| formula | space group | system | theory | result | measured |
|---|---|---|---|---|---|
| Cd2TiNbO6 | R-3 | - | r2SCAN with independent particles and HSE06's gap, at 589 nm | birefringence at 589 nm (if below the direct band gap) 0.008; refractive index n at 589 nm (below the direct band gap) 2.25 | - |
| NaLuMg6S8 | P-3m1 | - | HSE06 | theoretical lowest direct bandgap 4.07 eV; density ρ 2.76 g/cm3; energy relative to competing phases 33 meV per atom | - |
| MoB2O6 | C2 | (100) surface | r²SCAN | surface formation energy 1.15 J/m² | - |
| CsCoO2 | Cmcm | - | r2SCAN+U | mean atomic volume 22.2 Å3/atom | - |
| defect chalcopyrite zinc indium telluride | - | - | HSE06 | theoretical lowest direct bandgap 1.73 eV | smallest direct gap = 1.87 eV (reflectivity) |
| PaNbO5 | Pnma | - | r²SCAN | mean atomic volume 14.2 Å3/atom | - |
| GaSbS | Pnma | - | r2SCAN+rVV10 | bulk modulus 37 GPa | - |
| dialuminum tritelluride | Imm2 | - | HSE06 | theoretical Eg 1.69 eV | Al2Te3 (phase not stated): band gap = 2.5 eV |
| HfMnFe4 | F-43m | - | r²SCAN | formation energy -0.13 eV per atom | - |
| NaLaAlSbO6 | R3 | temperature: 300, grain: 20 | r²SCAN | lattice thermal conductivity along [001] at 300 K obtained by solving the BTE with r2SCAN force constants 3.86 W/(m·K) | - |
| NdBi2 | Cmcm | (010)-oriented surface | r2SCAN+rVV10 | surface formation energy 0.73 J/m² | - |
| Rh6Sn5Bi | P3 | - | r²SCAN | bulk modulus 144 GPa | - |
| MgSiF6 | R-3 | temperature: 300 | r²SCAN | lattice thermal conductivity along [001] at 300 K obtained by solving the BTE with r2SCAN force constants 9.39 W/(m·K) | - |
| BaSnS3 | Pnma | - | HSE06+D3 | mean atomic volume 23.4 Å3/atom | - |
| trifluorosulfonium tetrafluoroborate | P6_3mc | (11-20)-oriented surface | r2SCAN+rVV10 | surface formation energy 0.17 J/m² | - |
| CsKSb2S4 | C2 | temperature: 600, bands: hse06, doping: 21 | r2SCAN's bands fitted to HSE06's (with spin-orbit coupling) | signed HSE06+SOC energy gap of the underlying bands (negative = overlap) 2.39 eV | - |
| InAlO3 | P6_3/mmc | (21-30)-oriented surface | r2SCAN+rVV10 | surface formation energy 1.65 J/m² | - |
| SnGe2O6 | P-31m | (10-12)-oriented surface | r²SCAN | surface formation energy 1.38 J/m² | - |
| SrZn2(AsO4)2 | P21/c | - | r²SCAN | mean atomic volume 14.9 Å3/atom | volume = 14.89 Å³/atom (diffraction) |
| CsSnBi | Cmc2_1 | - | Boltzmann equation in r2SCAN | off-diagonal fraction κOD/κL at 300 K (BTE, r2SCAN) 23.31 %; lattice thermal conductivity anisotropy ratio κ_max/κ_min at 300 K (BTE, r2SCAN) 1.40; minimum over directions of the lattice thermal conductivity κl at 300 K from r2SCAN Boltzmann transport 0.17 W/(m·K); r2SCAN Boltzmann-equation mean phonon linewidth relative to frequency at 300 K 5.34 %; average κL (r2SCAN, 300 K) 0.20 W/(m·K) | - |
| orthorhombic iron disilicide | - | - | AMSET without the carriers' screening of phonons (r2SCAN's bands fitted to HSE06's, with spin-orbit coupling) | polar optical phonon (POP) fraction of intrinsic electron scattering at 900 K 88 %; AMSET n-type PF_best/PF_worst at 900 K and the optimal doping for the best axis 1.3; peak n-type thermoelectric power factor S²σ at 900 K along the most favorable axis, from AMSET 16.3 μW/(cm K²); σ (AMSET, ne = 10¹⁹ cm⁻³, T = 900 K) 2 S/cm; electron mobility at n = 10¹⁹ cm⁻³ and 900 K (AMSET) 1 cm2/V·s | - |
| YTaIr2Sb2 | I-42d | - | r2SCAN with the gap of HSE06, with independent particles | film extinction coefficient at 365 nm 2.63; real part of the film's complex refractive index at 365 nm 4.40 | - |
| LaPt2B2C | I4/mmm | - | r²SCAN | electrical resistivity at 300 K 32.3 uOhm cm | - |
| Pd7Au2O10 | P-1 | (001)-oriented surface | r²SCAN | electron work function 6.39 eV | - |
| Ta3GaC | Cmcm | (010)-oriented surface | r²SCAN | electron work function 4.54 eV | - |
| ordered CdSe0.8S0.2 | P3m1 | (11-20)-oriented surface | r2SCAN+rVV10 | surface formation energy 0.45 J/m² | - |
| BeSiS3 | P4_2/mnm | (201)-oriented surface | r2SCAN+rVV10 | surface formation energy 0.45 J/m² | - |
| PrFeOS2 | Pbcm | (101)-oriented surface | r²SCAN | surface formation energy 0.89 J/m² | - |
| Sr2Mn2BiSbH2 | P4mm | - | r²SCAN | integrated intensity of the strongest infrared band 5879 km/mol per formula unit; total IR intensity per unit volume 64.84 km/mol per Å³; ratio of strongest-line to total infrared intensity (I_max/I_tot) 51 %; highest Γ-point phonon frequency without LO–TO splitting 847 cm^-1 | - |
| Li3CoTa2O8 | C2/m | - | HSE06 | theoretical lowest direct bandgap 3.72 eV; theoretical Eg (with SOC) 3.70 eV | - |
| silicon(IV) oxide | C2/m | - | r²SCAN | mean atomic volume 12.5 Å3/atom | SiO2 (P3221): volume = 12.55 Å³/atom (diffraction) |
| Sc3HfN4 | Cmmm | - | r2SCAN+rVV10 | variation of reflectance R with polarisation at 633 nm 0 points | - |